Compound  Symmetry  System  Method  Remark  Result  experimental value
PtIn2  #140  (100) slab  PBE  -  work function Φ 3.90 eV  -
CeTh3  #221  (111) slab  PBE  -  work function Φ 3.41 eV  -
CrB-type LaGa  -  -  r2SCAN+rVV10  -  ρ 6.29 g cm⁻³; cohesive energy E_c 4.32 eV/atom; total DOS at the Fermi energy 0.674 per eV per atom  -
CoNiP  Pnma  -  r2SCAN  -  cell volume per atom 10.6 Å^3/atom  -
Ba2CdAs2  #139  -  r2SCAN  -  heat of formation -1.04 eV/atom  -
LiGaGe  F-43m  -  r2SCAN+rVV10  -  ρ 4.76 g cm⁻³; energy relative to competing phases -83 meV/atom; cohesive energy E_c 3.23 eV/atom  LiGaGe (hexagonal, P63mc): density 4.84 g/cm³ (from lattice constants)
Ba3(BO3)P  #194  (10-12) slab  r2SCAN+rVV10  may be polar  surface energy 1.11 J/m^2  -
10^20.25 cm⁻³ Ga-doped Ge after growth at 900 °C in 10^0 bar of hydrogen followed by an anneal at 725 °C  -  -  HSE (25% exact exchange in Si, 33% in Ge)  -  acceptor level above the valence band maximum 0.00983 eV  -
Si: silicon with 1 C, 1 P and 1 H added, and 1 Si removed, in charge state +2, structure 7d9f0c  -  -  r2SCAN  -  energy relative to the initial configuration -2.50 eV  -
Ni2BiSb  #187  -  r2SCAN  -  magnetic moment 0.00 μ_B/atom  -
Zr2PdH2  I4/mmm  -  PBE  -  ρ 7.42 g cm⁻³; cohesive energy E_c 4.69 eV/atom; total DOS at the Fermi energy 0.63 per eV per atom  -
ordered CaZr0.5Ti0.5O3  #146  -  r2SCAN  -  heat of formation -3.49 eV/atom  -
SnS grown at 700 °C (anion share 1) with Ag at a doping level of 10^20.3 cm⁻³  -  -  HSE (33% exact exchange) defect energies in mass action  in holes, at the solubility limit  log10 of the doping limit in cm⁻³ 20.26  -
TlBiBrCl5  #12  (100) slab  vdW-DF3-opt2  -  E_vac − E_VBM 7.58 eV  -
PuNi5  #191  -  r2SCAN  -  cell volume per atom 13.3 Å^3/atom  volume 13.62 Å³/atom (diffraction)
L12 PdCu3  #221  (111) slab  PBE  -  surface energy 1.29 J/m^2  -
anion-first AlIn3P2As2-on-AlGa3As4 heterojunction at a strain of −0.5%  -  -  PBEsol  -  barrier layer strain (absolute value) 4.16 %  -
Cs2PdPt2Se4  Fmmm  -  r2SCAN+rVV10  -  ρ 6.99 g cm⁻³; energy relative to competing phases -4 meV/atom; cohesive energy E_c 4.06 eV/atom  -
Al4GeO2(AsO4)4  #1  -  r2SCAN  -  calculated E_gap 3.99 eV  -
magnesium-doped GaN with a dopant concentration of 10^16.5 cm⁻³, annealed at 800 °C after growth at 960 °C, an anion share of 1 and a hydrogen partial pressure of 10^−1 bar  -  -  VASP (PBEsol with hybrid band edges)  hydrogen from H2 or its compound with the anion, whichever gives it the lower chemical potential  acceptor level above the valence band maximum 0.529 eV  -
ThSn2O4  #139  -  DD-r2SCANH with spin-orbit coupling  -  calculated E_gap 2.43 eV  -
La2Rh2In  #127  (201) slab  RPBE  -  dissociative chemisorption energy of CH4 with fragments on neighbouring sites at the RPBE level 0.47 eV  -
MoC/2.8 nm HfO2/0.7 nm SiO2 gate stack (cap plane: 1 Al, O-plane vacancies: 3, contact-plane vacancies: 4)  -  -  PBE  -  interface separation work (W_sep) 7.35 J/m^2  -
Pt2HfAl  #194  -  r2SCAN+rVV10  -  cell volume per atom 16.8 Å^3/atom  -